{"formula": "InSr", "sg": "Cmcm", "xc": "PBEsol", "bulk modulus B [GPa]": 29}
{"formula": "CoIrScGe", "sg": "F4̄3m", "xc": "PBEsol+DMFT", "max. long-lived d moment (PM state) [μ_B]": 0.836, "max. instantaneous d moment [μ_B]": 1.539, "quasiparticle mass enhancement 1/Z": 2.630}
{"formula": "C₂₄H₁₆F₄I₂N₂", "sg": "P1̄", "xc": "vdW-DF-cx", "remark": "doubtful: the k-points may have missed a band edge, or a crossing of bands", "electron band mass [m_0]": 8.06}
{"formula": "BaSiO3", "sg": "P212121", "case": "-1.2% biaxial strain in the (100) plane", "xc": "PBEsol", "strain-induced change in total energy [meV per atom]": 1.814, "mean biaxial stress (tension positive) [GPa]": -1.323}
{"formula": "ordered Ta₀.₇₅Nb₀.₂₅Ru", "sg": "I4/mmm", "case": "uniaxial [110] strain of -0.8%", "xc": "r2SCAN", "calculated band gap [eV]": 0.00}
{"formula": "CrZn₂S₄", "sg": "P1", "xc": "HSE06", "remark": "not the ground state", "calculated band gap [eV]": 1.08}
{"formula": "Ag5Sn2", "sg": "P-1", "case": "-0.8% biaxial strain in the (010) plane", "xc": "r2SCAN", "longest Ag bond length in the first coordination shell [angstrom]": 3.148, "relative change in the (010) interplanar spacing [%]": 1.076}
{"formula": "Co2AuSn", "sg": "P4/mmm", "case": "+1% biaxial strain in the (100) plane", "xc": "PET-OMat-S (machine-learned potential)", "volume [Å³ per atom]": 14.8}
{"formula": "InAuSe₂", "sg": "I4̄2d", "xc": "LDA", "volume [Å³ per atom]": 27.1}
{"formula": "β-GaSe", "case": "uniaxial [0001] strain of -1%", "xc": "rev-vdW-DF2", "volume [Å³ per atom]": 24.8, "measured": "unstrained GaSe (P63/mmc): volume 24.24 Å³/atom (diffraction)"}
{"formula": "SnZnCu₂S₂Se₂", "sg": "C2", "xc": "HSE06", "calculated direct band gap [eV]": 0.915}
{"formula": "GaCu₂Pt₂", "sg": "R3̄m", "xc": "PBEsol", "C33 [GPa]": 304.7, "C44 [GPa]": 40.42, "ν (Hill average)": 0.363, "longitudinal wave speed cL in a polycrystal [km s⁻¹]": 4.337, "transverse sound velocity vt of the polycrystalline aggregate [km s⁻¹]": 2.010, "Debye temperature from elastic constants [K]": 281.9}
{"formula": "HgSc2Zr", "sg": "P4/mmm", "xc": "BEEF-vdW", "volume [Å³ per atom]": 23.0}
{"formula": "ZrCaSiGeO₇", "sg": "P1", "xc": "vdW-DF2", "calculated band gap [eV]": 4.60}
{"formula": "BiAgCs₂Br₆", "sg": "Fm3̄m", "case": "under biaxial strain of +1.2% in the (001) plane", "xc": "SCAN", "electron band mass [m_0]": 0.29}
{"formula": "ordered MgS₀.₂₅Se₀.₇₅", "sg": "Pmm2", "xc": "HSE06", "cell parameter a [angstrom]": 4.158, "b-axis length [angstrom]": 8.326, "lattice parameter c [angstrom]": 5.871, "crystallographic density Dx [g/cc]": 2.992, "mean distance to the closest neighbouring atom [angstrom]": 2.518}